At the r²SCAN with independent particles and HSE06's gap, at long wavelengths level, monoclinic Hf3Sr2O8 (C2/m, No. 12) (gap: HSE06, wavelength: 589, thickness: 500) shows an index of refraction n(λ → ∞) at the independent-particle level of 1.86 and a static birefringence Δn (IPA) of 0.075.

At the r²SCAN with independent particles and HSE06's gap, at long wavelengths level, chalcopyrite copper aluminum telluride (gap: HSE06, wavelength: 1550, thickness: 500) shows an index of refraction n(λ → ∞) at the independent-particle level of 2.812 and a static birefringence Δn (IPA) of 0.014. Experimentally, it has a refractive index of 3.3 (chalcopyrite).

At the r²SCAN+rVV10 with independent particles and r²SCAN+rVV10's gap, at long wavelengths level, orthorhombic AlKSb4 (Pnma, No. 62) (gap: own, wavelength: 589, thickness: 500) shows an index of refraction n(λ → ∞) at the independent-particle level of 3.54 and a static birefringence Δn (IPA) of 0.360.

According to r²SCAN with independent particles and HSE06's gap, at long wavelengths, GaAl2Sb3 (Cc) (gap: HSE06, wavelength: 1550, thickness: 500) has an index of refraction n(λ → ∞) at the independent-particle level of 3.296 and a static birefringence Δn (IPA) of 0.006.

At the r²SCAN with independent particles and HSE06's gap, at long wavelengths level, hexagonal ScSrSi4N7 (P6_3mc, No. 186) (gap: HSE06, wavelength: 589, thickness: 500) shows an index of refraction n(λ → ∞) at the independent-particle level of 2.14 and a static birefringence Δn (IPA) of 0.008.

At the r²SCAN with independent particles and r²SCANh's gap, at long wavelengths level, stannite CZGS (I-42m, No. 121) (gap: own, wavelength: 589, thickness: 500) shows an index of refraction n(λ → ∞) at the independent-particle level of 2.683 and a static birefringence Δn (IPA) of 0.126. Experiment gives Cu2ZnGeS4 (I-4) a refractive index of 2.65 (at 886 nm, variable-angle spectroscopic ellipsometry).

At the r²SCAN with independent particles and HSE06's gap, at long wavelengths level, tetragonal Ta2AlO6 (P4_2/mnm, No. 136) (gap: HSE06, wavelength: 589, thickness: 500) shows an index of refraction n(λ → ∞) at the independent-particle level of 2.406 and a static birefringence Δn (IPA) of 0.594.

At the r²SCAN with independent particles and r²SCAN+rVV10's gap, at long wavelengths level, rhombohedral AuSiP (R3m, No. 160) (gap: own, wavelength: 589, thickness: 500) shows an index of refraction n(λ → ∞) at the independent-particle level of 3.60 and a static birefringence Δn (IPA) of 0.064.

At the r²SCAN+U with independent particles and HSE06's gap, at long wavelengths level, rhombohedral FeCuO3 (R-3, No. 148) (gap: HSE06, wavelength: 589, thickness: 500) shows an index of refraction n(λ → ∞) at the independent-particle level of 3.15 and a static birefringence Δn (IPA) of 0.095.

According to r²SCAN with independent particles and G0W0's gap, at long wavelengths, orthorhombic TaTmSr2O6 (Imm2, No. 44) (gap: G0W0, wavelength: 193, thickness: 500) has an index of refraction n(λ → ∞) at the independent-particle level of 1.90 and a static birefringence Δn (IPA) of 0.002.

According to r²SCAN+U with independent particles and r²SCAN+U's gap, at long wavelengths, triclinic NiV2O10Se2 (P-1, No. 2) (gap: own, wavelength: 496, thickness: 200) has an index of refraction n(λ → ∞) at the independent-particle level of 2.39 and a static birefringence Δn (IPA) of 0.287.

According to r²SCAN with independent particles and r²SCANh's gap, at long wavelengths, layered lithium niobite (gap: own, wavelength: 589, thickness: 500) has an index of refraction n(λ → ∞) at the independent-particle level of 2.786 and a static birefringence Δn (IPA) of 0.955.

According to r²SCAN+U with independent particles and HSE06's gap, at long wavelengths, cubic UNiBa2O6 (Fm-3m, No. 225) (gap: HSE06, wavelength: 218, thickness: 500) has an index of refraction n(λ → ∞) at the independent-particle level of 2.09 and a static birefringence Δn (IPA) of 0.000.

According to r²SCAN with independent particles and r²SCANh's gap, at long wavelengths, TiGeO4 (Cmmm) (gap: own, wavelength: 589, thickness: 500) has an index of refraction n(λ → ∞) at the independent-particle level of 2.225 and a static birefringence Δn (IPA) of 0.161.

At the r²SCAN with independent particles and G0W0's gap, at long wavelengths level, tetragonal InAuSe2 (I-42m, No. 121) (gap: G0W0, wavelength: 248, thickness: 500) shows an index of refraction n(λ → ∞) at the independent-particle level of 2.62 and a static birefringence Δn (IPA) of 0.051.

At the r²SCAN+rVV10 with independent particles and G0W0's gap, at long wavelengths level, monoclinic CoSeCl (C2/m, No. 12) (gap: G0W0, wavelength: 193, thickness: 500) shows an index of refraction n(λ → ∞) at the independent-particle level of 3.14 and a static birefringence Δn (IPA) of 0.595.

According to r²SCAN+rVV10 with independent particles and HSE06's gap, at long wavelengths, tetragonal In5AgTe8 (P-42m, No. 111) (gap: HSE06, wavelength: 589, thickness: 500) has an index of refraction n(λ → ∞) at the independent-particle level of 3.02 and a static birefringence Δn (IPA) of 0.048.

At the r²SCAN+U with independent particles and HSE06's gap, at long wavelengths level, cubic V2TiO4 (Fd-3m, No. 227) (gap: HSE06, wavelength: 589, thickness: 50) shows an index of refraction n(λ → ∞) at the independent-particle level of 2.48 and a static birefringence Δn (IPA) of 0.011.

According to r²SCAN with independent particles and r²SCANh's gap, at long wavelengths, monoclinic Zn2HgSe3 (Cc, No. 9) (gap: own, wavelength: 589, thickness: 500) has an index of refraction n(λ → ∞) at the independent-particle level of 2.68 and a static birefringence Δn (IPA) of 0.037.

At the r²SCAN with independent particles and HSE06's gap, at long wavelengths level, ZnAl2O4 spinel (Fd-3m) (gap: HSE06, wavelength: 589, thickness: 500) shows an index of refraction n(λ → ∞) at the independent-particle level of 1.733 and a static birefringence Δn (IPA) of 0.000. In the lab, it shows a refractive index of 1.8 (gahnite, at 589 nm, approximate value).

At the r²SCAN+U with independent particles and r²SCAN+U's gap, at long wavelengths level, monoclinic V3Pb2O9 (Cc, No. 9) (gap: own, wavelength: 589, thickness: 100) shows an index of refraction n(λ → ∞) at the independent-particle level of 2.39 and a static birefringence Δn (IPA) of 0.048.

According to r²SCAN with independent particles and HSE06's gap, at long wavelengths, orthorhombic SnTiO4 (Cmmm, No. 65) (gap: HSE06, wavelength: 589, thickness: 500) has an index of refraction n(λ → ∞) at the independent-particle level of 2.155 and a static birefringence Δn (IPA) of 0.192.

According to r²SCAN with independent particles and HSE06's gap, at long wavelengths, ν-dysprosium borate (gap: HSE06, wavelength: 589, thickness: 500) has an index of refraction n(λ → ∞) at the independent-particle level of 1.799 and a static birefringence Δn (IPA) of 0.098.

At the r²SCAN with independent particles and HSE06's gap, at long wavelengths level, orthorhombic Ti2SrO5 (Cmcm, No. 63) (gap: HSE06, wavelength: 589, thickness: 500) shows an index of refraction n(λ → ∞) at the independent-particle level of 2.179 and a static birefringence Δn (IPA) of 0.055.